{"compound": "Lu3Te2SeH3", "space_group": "R32", "method": "PBEsol+D3(BJ)", "enthalpy of formation [eV/atom]": -1.26}
{"compound": "CaIn2PbBr6", "space_group": "R3", "method": "TPSS", "enthalpy of formation [eV/atom]": -1.22}
{"compound": "Zr6TeSSe10", "space_group": "P1", "method": "HSE", "remark": "doubtful: it includes the strain energy of another functional's geometry", "enthalpy of formation [eV/atom]": -1.53}
{"compound": "marcasite-type NiSe2", "method": "SCAN+rVV10", "remark": "doubtful: it includes the strain energy of another functional's geometry", "enthalpy of formation [eV/atom]": -0.25, "experiment": "NiSe2 (Pa-3): formation enthalpy = -108.9 kJ/mol, or -0.3762 eV/atom (298 K, quoted from Gmelin's Handbook of Inorganic Chemistry)"}